Computed values

We ran r2SCAN+rVV10 on Nb₂InSn₃ in Fdd2, No. 43 and found that its electronic density of states near the Fermi level (within about 0.4 eV) is 0.464 states/eV per atom. We ran MS2 on PtMoO₄ in P2/c, No. 13 (in the NiMoO₄ lattice) and found that its electronic density of states near the Fermi level (within about 0.4 eV) is 0.220 states/eV per atom. We ran vdW-DF-C09 on ordered Cd₀.₅Hg₀.₅Se in P4/mmm, No. 123 and found that its electronic density of states near the Fermi level (within about 0.4 eV) is 0.303 states/eV per atom. We ran DFT-HSE06 on Ta2IrAl3 in P63/mmc (at 8 GPa) and found that its electronic density of states near the Fermi level (within about 0.4 eV) is 0.377 states/eV per atom. We ran DFT-HSE06 on WMo₂CrC₄ in Amm2, No. 38 and found that its electronic density of states near the Fermi level (within about 0.4 eV) is 0.167 states/eV per atom. We ran WC on Cu₂SnTe₃ in Cm, No. 8 (ordered, space group Cm) and found that its electronic density of states near the Fermi level (within about 0.4 eV) is 0.410 states/eV per atom. When dicobalt boride in I4/mcm, No. 140 (spins antiparallel between neighbouring (001) planes) is calculated with DFT (LDA), the electronic density of states near the Fermi level (within about 0.4 eV) is 1.543 states/eV per atom and the largest on-site spin moment is 0.126 μB. When Co2B (tetragonal I4/mcm) is measured, the ordered moment is 0.76 μB (for Co, magnetization). We ran DFT-PBEsol on NaLaNiCuAs₂ in P6̄m2, No. 187 and found that its electronic density of states near the Fermi level (within about 0.4 eV) is 0.528 states/eV per atom. When Sr3HfFe2O9 in P4/mmm is calculated with DFT (LDA), the electronic density of states near the Fermi level (within about 0.4 eV) is 0.226 states/eV per atom, the spin polarization around the Fermi energy is -36.21 % and the largest on-site spin moment is 2.755 μB. We ran WC on ordered Ta₀.₆₂₅Nb₀.₃₇₅N in Amm2, No. 38 and found that its electronic density of states near the Fermi level (within about 0.4 eV) is 0.189 states/eV per atom. We ran DFT-r2SCAN on FeAg₃F₇ in Cmmm, No. 65 and found that its electronic density of states near the Fermi level (within about 0.4 eV) is 0.360 states/eV per atom, its spin polarization around the Fermi energy is 55.40 % and its largest on-site spin moment is 4.246 μB. When CoCu₁₁ in C2/m, No. 12 (biaxially strained by +4.5% in the (010) plane) is calculated with DFT-HSE06, the electronic density of states near the Fermi level (within about 0.4 eV) is 0.242 states/eV per atom, the spin polarization around the Fermi energy is -4.54 % and the largest on-site spin moment is 2.012 μB. We ran r2SCAN+D3(BJ) on TaSn2Pt2Se10 in P-3m1 (+1.6% uniaxial strain along [1-100], other dimensions held) and found that its electronic density of states near the Fermi level (within about 0.4 eV) is 0.204 states/eV per atom, its strain energy is 2.575 meV atom⁻¹ and its stress along the uniaxial loading direction (positive for tension) is 2.117 GPa. When Al₃Sb₂As in Cmcm, No. 63 (+2.4% [001] uniaxial strain, lateral dimensions fixed) is calculated with DFT-r2SCAN, the electronic density of states near the Fermi level (within about 0.4 eV) is 0.323 states/eV per atom, the strain energy is 4.644 meV atom⁻¹ and the stress along the uniaxial loading direction (positive for tension) is 2.710 GPa. When Zr₄PtIn₂Ga in I4mm, No. 107 is calculated with HSE03, the electronic density of states near the Fermi level (within about 0.4 eV) is 0.590 states/eV per atom. When Zr₆CN₄O in C2, No. 5 (biaxially strained by +3% in the (001) plane) is calculated with DFT-HSE06, the electronic density of states near the Fermi level (within about 0.4 eV) is 0.247 states/eV per atom, the strain energy is 31.12 meV atom⁻¹ and the half-trace of the in-plane stress tensor (compression negative) is 13.23 GPa. When Ti₅Ni₃Pd₃Al in Imm2, No. 44 (pressure: 12 GPa) is calculated with rSCAN, the electronic density of states near the Fermi level (within about 0.4 eV) is 0.989 states/eV per atom. When ordered VNbS₂.₅Se₁.₅ in Pm, No. 6 (NSP calculation) is calculated with SOGGA11, the electronic density of states near the Fermi level (within about 0.4 eV) is 0.618 states/eV per atom. We ran DFT-HSE06 on Ta₈Ni₃Pt in I4/m, No. 87 and found that its electronic density of states near the Fermi level (within about 0.4 eV) is 0.634 states/eV per atom. When Mo2NbSnS8 in Amm2 is calculated with GFN1-xTB (tight binding), the electronic density of states near the Fermi level (within about 0.4 eV) is 0.557 states/eV per atom. When Hf12Te3S in P1 (+3.6% biaxial strain in the (001) plane) is calculated with DFT-r2SCAN, the electronic density of states near the Fermi level (within about 0.4 eV) is 0.623 states/eV per atom and the half-trace of the in-plane stress tensor (compression negative) is 7.009 GPa. We ran DFT-PBEsol on ZrPd₆Ga in Amm2, No. 38 (remark: doubtful: it relaxed to a cell whose proportions differ from the given one's by over 8%) and found that its electronic density of states near the Fermi level (within about 0.4 eV) is 0.491 states/eV per atom and its E − E(P4/mmm ordering) is 17.38 meV atom⁻¹. We ran DFT-PBEsol on IrPt₄Ni₃Si₄ in Pm, No. 6 and found that its electronic density of states near the Fermi level (within about 0.4 eV) is 0.247 states/eV per atom. When Cu2ZnGeS3Te in Aem2 is calculated with DFT-PBEsol, the electronic density of states near the Fermi level (within about 0.4 eV) is 0.111 states/eV per atom and the E − E(Cm ordering) is 3.343 meV atom⁻¹.